MnSbF8 in P21 by r2SCAN+U+rVV10 => calculated band gap 0.83 eV
MnFeAs in P-62m by PBE => calculated band gap 0.00 eV
LiCuPtI6 in C2 by HSE06 => calculated band gap 0.83 eV
Ca2BN2F in R-3m by r2SCAN => calculated band gap 3.09 eV
TlCaF3 in R3m by HSE06 => calculated band gap 5.79 eV
scheelite-type PWO in I41/a by HSE06 => calculated band gap 4.59 eV [measured: band gap 4.7 eV (thermoluminescence and photocurrent)]
Fe2Cr3O8 in C2/m by HSE06 => calculated band gap 1.86 eV
PbBiO2Br in Cmcm by HSE06 => calculated band gap 2.75 eV [measured: PbBiO2Br (alloy, I4/mmm): band gap 2.47 eV (optical absorption edge)]
Co(OH)3 in Cm by r2SCAN+U+rVV10 => calculated band gap 3.27 eV
ZnCl2 (zinc chloride) in Pbcn by r2SCAN => calculated band gap 3.41 eV
K2TcOF4 in P4/mmm by HSE06 => calculated band gap 3.31 eV
BC2N in R3m by HSE06 => calculated band gap 5.01 eV [measured: BC2N (phase not stated): band gap 2.0 eV]